Formula; Space group; Case; measured; Theory; Remark; Result
orthorhombic Ga3PSb2; Imm2, orthorhombic; fixed Ga3PAs2 cell; -; HSEsol; -; calculated minimum direct band gap 1.110 eV
Sr2OTe; R-3m; -; -; DFT (PBE); -; hole effective mass m_h* harmonically averaged over directions 0.391 m_e
tetragonal ordered HgSe0.5S0.5; P-4m2, tetragonal; -; -; rev-vdW-DF2; -; "elastic stiffness constant C44 15.39 GPa; isotropic Poisson ratio (VRH) 0.393; polycrystalline longitudinal sound velocity 2.926 km/s; polycrystalline shear wave velocity 1.227 km/s; θ_D from elastic constants 134.9 K"
orthorhombic ordered Ge0.125Si0.875; Amm2, orthorhombic; (100)-plane biaxial strain: +0.5%; -; DFT (PBEsol); -; "unit-cell parameter a 3.861 Å; b-axis lattice constant 7.775 Å; unit-cell edge length c 10.98 Å; ρ 2.713 g cm⁻³; mean NN distance 2.366 Å; smallest first-neighbour distance of silicon 2.358 Å"
CsCl-type OsSi; -; -; OsSi (P213): volume 13.22 Å³/atom (diffraction); DFT (PBEsol); -; average volume per atom 12.6 A^3/atom
orthorhombic Al3B5N8; Pmm2, orthorhombic; -; -; DFT (r2SCAN); -; calculated band gap 3.28 eV
trigonal Li3Ag3SbAs; P3m1, trigonal; -; -; DFT (PBE); -; density of states within about 0.2 eV of the Fermi energy 0.080 states/eV per atom
η2-AlCu; -; initial space group C2/m; formation enthalpy -9.8 kcal/mol (298 K); DFT (PBE); -; ΔH_f -0.22 eV per atom
cubic LaTiO3; Pm-3m, cubic; at 3 gigapascals; -; DFT (PBEsol); -; density of states within about 0.2 eV of the Fermi energy 0.381 states/eV per atom
cubic SrZrO3; -; at 7.5 gigapascals; -; DFT (PBE); -; m_e* 0.49 m_e
Cr3Si-type Nb3Pt; -; at 8 gigapascals; Nb3Pt (Pm-3n) at ambient pressure: volume 17.13 Å³/atom (diffraction); DFT (PBE); -; average volume per atom 16.8 A^3/atom
orthorhombic RuNb3O8; Immm, orthorhombic; -; -; DFT (PBEsol); -; average volume per atom 11.3 A^3/atom
cubic TaCu; Pm-3m, cubic; -; -; EAM (force field); -; average volume per atom 14.5 A^3/atom
4H-SiC; -; (0001)-plane biaxial strain: +4.5%; unstrained SiC (cubic, F-43m): smallest direct gap 6.0 eV (300 K); GFN1-xTB (tight binding); -; calculated minimum direct band gap 3.120 eV
orthorhombic ordered InP0.75As0.25; Amm2, orthorhombic; -1% [001] uniaxial strain; -; DFT (PBEsol); -; average volume per atom 26.0 A^3/atom
R8 Si; R-3; -; Si (diamond, Fd-3m): density 2.329 g/cm³ (300 K); DFT (PBE); -; "ρ 2.562 g cm⁻³; mean NN distance 2.367 Å; unit-cell parameter a 9.440 Å; unit-cell edge length c 5.661 Å; minimum distance from Si to any other atom 2.362 Å"
BiRuTi2O6; R3; -; -; SevenNet-l3i5 (machine-learned potential); -; bulk modulus 151 GPa
orthorhombic ordered ZrGe0.5Si0.5O4; Cmm2, orthorhombic; -; -; SevenNet-l3i5 (machine-learned potential); without LO-TO splitting; highest Γ-point phonon frequency 806 1/cm
orthorhombic SiO2; Ima2, orthorhombic; -1% [100] uniaxial strain; unstrained SiO2 (γ-tridymite (orthorhombic)): density 2.26 g/cm³ (293 K); DFT (PBEsol); -; "unit-cell parameter a 9.764 Å; b-axis lattice constant 8.684 Å; unit-cell edge length c 5.156 Å; ρ 1.826 g cm⁻³; mean NN distance 1.615 Å; smallest first-neighbour distance of oxygen 1.609 Å"
trigonal ScInSe3; P3m1, trigonal; -; -; PBE+D3(BJ); -; elastic stiffness constant C44 -1.02 GPa
YSnSbS4; -; sheet, on the lattice of ScSnSbS4; -; AM05; doubtful; CBM depth below vacuum 4.26 eV
CoGa3; P42/mnm; -; a = 6.26, c = 6.48 Å (CoGa3 type, tP16); DFT (PBE); -; "unit-cell parameter a 6.274 Å; unit-cell edge length c 6.486 Å; ρ 6.975 g cm⁻³; mean NN distance 2.379 Å; smallest first-neighbour distance of gallium 2.373 Å; distance from Ga to its farthest first-shell neighbor 2.905 Å"
tetragonal NiPt; I4_1/amd, tetragonal; fixed NiCu cell; unstrained Ni0.5Pt0.5 (alloy, Fm-3m): ordered moment 0.28 μB (for Ni, magnetic diffuse neutron scattering); LAK; -; "density of states within about 0.2 eV of the Fermi energy 0.787 states/eV per atom; average Fermi velocity 3.742 10⁵ m/s; near-E_F spin polarization -62.18 %; maximum local spin moment 0.830 Bohr magnetons"
orthorhombic WTiSi4; Cmme, orthorhombic; -; -; PET-OMAD-S (machine-learned potential); -; bulk modulus 170 GPa